Calculated properties

Compound & Symmetry & System & experiment & Theory & Remark & Result \\
\hline
rhombohedral Co4NiCu & R3 & neutral point defect C_i, 24 atoms per supercell & - & r2SCAN & doubtful & net spin magnetization integrated over the cell 30.71 μ_B \\
(1 1 0)-oriented tetragonal Y3ScIr4 surface & P4/mmm & 6.9-Å-thick slab & - & r2SCAN & - & E_vac − EF 3.88 eV \\
(11-20)-oriented trigonal NaLiBe2P2 surface & P-3m1 & 9.1-Å-thick slab & - & r2SCAN & - & EA 3.03 eV \\
HfGeN2O & Cc & (010) surface, 9.3 Å film & - & SG4 & doubtful: the cells may differ in a second way, such as a distortion that only some of them made, so their differences needn't come from the stated change & EA 2.56 eV \\
orthorhombic CoNi3Ge2Si2 & Amm2 & - & - & PBEsol & - & density of electronic states g(E) within roughly 0.4 eV on either side of the Fermi level 0.275 states/eV per atom \\
ScPdGa4 & P21/m & - & - & WC & - & density of electronic states g(E) within roughly 0.4 eV on either side of the Fermi level 0.304 states/eV per atom \\
monoclinic Sr2Y2Au2SeS5 & Pm & - & - & PET-OMAD-S (machine-learned potential) & - & polycrystalline shear wave velocity 2.206 km/s; Debye temperature from elastic wave velocities 256.3 K \\
tetragonal RbAuC2 & P4/mmm & neutral point defect Rb_i, 32-atom cell, μi = μi(pure element) & - & r2SCAN & - & energy of formation -0.15 eV \\
tetragonal CaHf2Ir2 & I4/mmm & point defect Zr_Hf, 1-in-10 replacement & - & PBEsol & - & substitution energy 0.14 eV \\
zircon-type ScVO4 & I41/amd & In substituting for Sc, 1 in 8 & undoped ScVO4 (I41/amd): optical gap 3.49 eV (77 K, lowest band of the luminescence excitation spectrum) & vdW-DF3-opt2 & - & calculated largest spacing between adjacent energy levels near the Fermi level 2.679 eV; calculated electronic gap between occupied and empty levels 2.679 eV \\
rhombohedral Sr3ZnPtO6 & R-3c & point defect Rh_Pt, 1-in-4 replacement & - & r2SCAN & - & net spin magnetization integrated over the cell 1 μ_B; maximum spin magnetic moment on a single atom 0.585 μ_B \\
Zn3SSe2 & Cc & (010) surface, 11.8 Å film & - & PBEsol & - & EA 3.88 eV \\